Calculated properties

We ran DD-r²SCANH on CaInI3 [Cmcm] and found that its calculated Eg is 4.19 eV.

When trigonal SnAs4Se7 [P-3m1] (uniaxial ε_[11-20] = +2.4%, ε⊥ = 0) is calculated with LDA, the calculated Eg is 0.17 eV.

We ran HSE06+D3(BJ) on monoclinic C2H4Sb4 [P21/c] (under biaxial strain of +1% in the (010) plane) and found that its calculated Eg is 0.00 eV.

When tetragonal NS2 [P42nm] is calculated with r²SCAN+D3(BJ), the calculated Eg is 1.51 eV.

We ran HSE06 on tetragonal sodium niobium tungsten oxide (NaNbWO6) [P-421m] and found that its calculated Eg is 3.90 eV.

We ran HSE03 on tetragonal thallium gold antimonide (TlAu2Sb) [P4/mmm] and found that its calculated Eg is 0.00 eV.

When tetragonal intermetallic LaLi2Au3 [P4/mmm] is calculated with PBEsol+U, the calculated Eg is 0.00 eV.

We ran HSE12 on IrPtNi3Al5 [P4mm] (+2.4% biaxial strain in the (001) plane) and found that its calculated Eg is 0.00 eV.

When AgCuS [Cmcm] (-3% biaxial strain in the (001) plane, other dimensions held) is calculated with LDA (remark: doubtful: the gap is so narrow that the bands may be crossed or inverted), the calculated Eg is 0.02 eV. When unstrained AgCuS (room-temperature orthorhombic (beta), Cmc21) is measured, the band gap is 1.25 eV (powder, 300 K, diffuse reflectance).

We ran HISS on beta-ZrSi (uniaxial strain ∥ [001]: -3%) and found that its calculated Eg is 0.00 eV. When unstrained ZrSi (B27, Pnma) is measured, the band gap is 0 eV (metallic, no gap).

When rhombohedral intermetallic CuSnBi [R-3m] (at 1.5 GPa) is calculated with r²SCAN+SOC, the calculated Eg is 0.00 eV.

We ran PBEsol on tetragonal intermetallic TaNi7 [I4/mmm] (in the TaPd7 lattice) and found that its calculated Eg is 0.00 eV.

We ran vdW-DF-cx on orthorhombic magnesium silver mercury telluride (MgAgHg2Te4) [Ama2] and found that its calculated Eg is 0.00 eV.

When pyrite PtN2 (uniaxial strain ∥ [001]: +0.5%) is calculated with mTASK, the calculated Eg is 1.76 eV.

We ran HSE06 on tetragonal intermetallic Ta3TiW2Pt2 [I4mm] and found that its calculated Eg is 0.00 eV.

When Li2Ta2SeS3 [P3m1] is calculated with HSE06, the calculated Eg is 1.12 eV.

We ran HSE06+D3(BJ) on octafluoronaphthalene (C10F8) (at 0.5 GPa) and found that its calculated Eg is 4.04 eV.

When NiRu4Al5 [P3m1] is calculated with r2SCAN, the calculated Eg is 0.00 eV.

When CoOF [P41212] (spins up-up-down-down) is calculated with HSE06 (remark: doubtful), the calculated Eg is 1.88 eV.

We ran GW (G₀W₀@PBE) on W2AuAl [I4/mmm] and found that its calculated Eg is 0.00 eV.

When tetragonal intermetallic Pt2In [I4/mmm] (at 15 GPa) is calculated with HSE06, the calculated Eg is 0.00 eV.

When Cd5Cu [Cmmm] is calculated with MS-B86bl, the calculated Eg is 0.00 eV.

When tetragonal intermetallic CoAg2AuIn2 [P-4m2] is calculated with r2SCAN, the calculated Eg is 0.00 eV.

We ran HSE06+D3 on MgAl2GeO6 [P-3m1] (-2.4% biaxial strain in the (0001) plane, other dimensions held) and found that its calculated Eg is 2.34 eV.